## Ge2Al2Se5 (space group P-3m1)
rev-vdW-DF2 results
remark: doubtful
density of states within about 0.2 eV of the Fermi energy: 0.035 states/eV per atom

## SiO2 (space group C2/c), -1.6% (010) biaxial strain
non-SCC DFTB (tight binding) results
cell volume per atom: 13.4 Å³/atom
experiment: unstrained SiO2 (C2/c): volume = 17.22 Å³/atom (diffraction)

## ordered BaZr0.5Ti0.5O3 (space group Fm-3m), +3% strain along [001], no Poisson relaxation
HSE06 results
computed energy band gap: 3.80 eV
experiment: unstrained BaZr0.5Ti0.5O3 (alloy, Pm-3m): band gap = 3.3 eV (diffuse reflectance)

## ordered Ga0.6Al0.4N (space group I-4m2)
PET-OMat-S (machine-learned potential) results
cell volume per atom: 11.3 Å³/atom

## intermetallic SnPd3 (space group Pm-3m), cell parameters taken from CoPd3
PBEsol results
average Fermi velocity: 2.854 10⁵ m/s
Voigt–Reuss–Hill shear modulus: 115.8 GPa
isotropic Young's modulus in the Voigt–Reuss–Hill (VRH) scheme: 313.1 GPa
C11: 453.1 GPa
C12: 299.6 GPa
C44: 152.7 GPa

## W2SSeTe2 (space group P3m1), -3% biaxial strain in the (0001) plane
GW (G0W0 from PBE) results
computed Eg^dir: 1.729 eV

## intermetallic Ni2Cu3 (space group C2/m), -1.2% (001) biaxial strain
PBE results
ΔE vs. the undeformed cell: 2.611 meV per atom
mean biaxial stress (tension positive): -2.911 GPa

## ordered Ge0.75Si0.25 (space group R3m), -3% (10-10) biaxial strain
PBE results
remark: doubtful: the gap is so narrow that the bands may be crossed or inverted
computed Eg^dir: 0.113 eV